Within MACE-MPA-0+D3(BJ) (machine-learned potential), Sn2GeSiO8 (No. 5) (-0.5% equibiaxial strain in (001)) is found to have a V/N of 16.1 A^3/atom.

Lu5NiPb3 (No. 193) was studied in DFT-PBE, where its V/N equals 25.5 A^3/atom.

Mg3Zn5O8 (No. 156) (ordered P3m1 structure with 12% unlike-atom pairs) was studied in MACE-MPA-0 (machine-learned potential), where its relative energy taking the P3m1 atomic ordering with 25% unlike-species pairs as zero equals 0.645 meV per atom.

Sn3SiC2 (No. 156) (-2.4% equibiaxial strain in (0001)) was studied in rVV10, where its V/N equals 18.8 A^3/atom.

Measurements on Mo (Im-3m) find a C44 of 110 GPa (single crystal, 293 K, ultrasonic), a Poisson's ratio of 0.32 (isotropic), a longitudinal speed of sound of 6485 m/s, or 6.485 km/s (bcc, polycrystal), a transverse speed of sound of 3.35 km/s (bcc) and a Debye temperature of 474 K (from the elastic constants, on a single crystal). Mo (No. 229) was studied in DFT (LDA), where its elastic stiffness coefficient c44 equals 112.2 GPa, its Poisson's ratio (Hill) equals 0.304, its longitudinal wave velocity of the polycrystalline aggregate equals 6.662 km/s, its transverse elastic wave velocity in the polycrystal equals 3.537 km/s and its θD from the mean sound velocity equals 476.6 K.

HgZnS2 (P63mc) (+0.8% uniaxial strain along [11-20]) was studied in MACE-MPA-0+D3(BJ) (machine-learned potential) (remark: without LO-TO splitting), where its ω_max(Γ) equals 327 1/cm.

As measured, ScN (Fm-3m) has a volume of 11.39 Å³/atom (diffraction). rock-salt ScN (Fm-3m) was studied in DFT-r2SCAN, where its V/N equals 11.4 A^3/atom.

ZrNiSi4 (No. 13) was studied in DFT-PBEsol, where its V/N equals 15.1 A^3/atom.

Within DFT-r2SCAN, MnFePt6 (No. 225) (remark: not the ground state) is found to have a magnetic moment of 1.16 Bohr magnetons per atom.

Sn2Ge2SSe3 (Pm) (-3% biaxial strain in the (001) plane) was studied in PBEsol0, where its calculated lowest direct band-gap energy E_dir equals 1.633 eV.

Experiment gives unstrained NiPS3 (monoclinic layered honeycomb, C2/m) an ordered moment of 1.05 μB (for Ni, quoted from earlier experiment). Within PBE+D3(BJ), NiPS3 (C2/m) (-0.5% biaxial strain in the (001) plane) is found to have a largest local spin magnetic moment μ_spin of 1.073 μB, a total energy per atom referenced to zero strain of 0.592 meV per atom and a mean in-plane normal stress in the tension-positive convention of -0.950 GPa.

Within PBE+D3, CdHgSe2 (P3m1) (-1.5% biaxial strain in the (11-20) plane) (remark: without LO-TO splitting) is found to have an ω_max(Γ) of 186 1/cm.

MgMnO2 (No. 12) was studied in DFT-PBEsol (remark: doubtful), where its average electron effective mass equals 1.62 m₀.

In experiments on unstrained AgGaO2 (3-layer polytype, R-3m), the highest zone-centre phonon is 674 cm⁻¹ (powder, Raman). AgGaO2 (No. 194) (at the lattice parameters of AgAlO2) was studied in DFT-PBEsol (remark: without LO-TO splitting), where its ω_max(Γ) equals 760 1/cm.

Within DFT-PBEsol, Pt2Ge (P63/mmc) is found to have a lattice parameter a of 4.206 Å, a c-axis lattice parameter of 5.985 Å, a D_calc of 16.76 g/cm^3 and a mean NN distance of 2.570 Å.

Within DFT-HSE06, Ag3NaCl2Br2 (No. 166) (P = 1 GPa) is found to have a calculated Eg of 2.63 eV.

Experiment gives Sn (Fd-3m) a bulk modulus of 43 GPa (diamond cubic (alpha)). alpha-Sn was studied in GFN1-xTB (tight binding), where its B0 equals 59 GPa.

Mo2F5 (No. 15) was studied in DFT-PBEsol (remark: not the ground state; doubtful), where its average electron effective mass equals 1.44 m₀.

When unstrained LaAlO3 (perovskite, R-3c) is measured, the band gap is 5.6 eV. Within DFT-PBE, cubic LaAlO3 (No. 221) (-1.5% equibiaxial strain in (001)) is found to have a calculated Eg of 3.03 eV.

Within optB88-vdW, ZrMoP (P-62m) is found to have a calculated Eg of 0.00 eV.

Within PBEsol+D3(BJ), AgSbPCl (Pm) (at 1.5 GPa) is found to have a mean density of states in a window of roughly ±0.2 eV centred on EF of 0.196 states/eV per atom.

Ge3N4 (No. 159) (uniaxial strain ∥ [0001]: +3.6%) was studied in DFT-PBEsol, where its V/N equals 12.7 A^3/atom.

LiMnPO4 (No. 82) was studied in DFT-PBE, where its magnetic moment equals 0.71 Bohr magnetons per atom.

A sheet of InS (+1.5% uniaxial strain in its plane, at right angles to a shortest lattice vector) was studied in DFT (LDA), where its CBM depth below vacuum equals 4.85 eV.

Ti2SeS (No. 44) was studied in PET-OMAD-S (machine-learned potential), where its V/N equals 15.4 A^3/atom.

Within MACE-MPA-0 (machine-learned potential), RuSi2 (No. 225) (at the lattice parameters of CoSi2) is found to have an elastic stiffness coefficient c11 of 195.6 GPa, an elastic stiffness coefficient c12 of 285.9 GPa and an elastic stiffness coefficient c44 of -5.87 GPa.

Within DFT-PBE, Na3ScCl6 (No. 14) is found to have a shortest Cl–neighbor distance in the first coordination shell of 2.489 Å and a longest Cl bond length in the first coordination shell of 3.070 Å.

Li2TaNbO6 (No. 146) (P = 4 GPa) was studied in DFT-PBE, where its V/N equals 10.6 A^3/atom.

Within DFT-PBEsol, TiW (No. 65) (-3% biaxial (001) strain at constant perpendicular cell length) (remark: without LO-TO splitting) is found to have an ω_max(Γ) of 273 1/cm.

HfAgGa2 (No. 123) (+3% equibiaxial strain in (001)) was studied in DFT-r2SCAN, where its ⟨vF⟩ equals 7.479 10⁵ m/s and its mean in-plane normal stress in the tension-positive convention equals 4.464 GPa.

BGaAlP3 (No. 44) was studied in DFT-PBEsol, where its E_form equals -0.26 eV/atom.

Within MS2, MnPS3 (C2/m) is found to have a magnetic moment of 0.00 Bohr magnetons per atom.